Simulation summary

We ran PBE+U on Eu2SrTi3O9 [P6_3/mmc] and found that its lattice constant a is 5.624 Å and its lattice constant c is 13.87 Å.

We ran PBE+D3(BJ) on WMoS4 [R3m] (-1.5% uniaxial strain along [1-100]) and found that its mean transverse strain is 0.323 %.

We ran SevenNet-0 (machine-learned potential) on zinc blende GaAs (+1.6% uniaxial strain along [110]) and found that its volume is 23.9 Å³/atom. Measurements on unstrained GaAs (F-43m) find a volume of 22.59 Å³/atom (diffraction).

We ran DFT-r2SCAN on Ag3Zn3CdSn [Pmm2] (remark: doubtful: it includes the strain energy of another functional's geometry) and found that its formation energy is 0.08 eV/atom.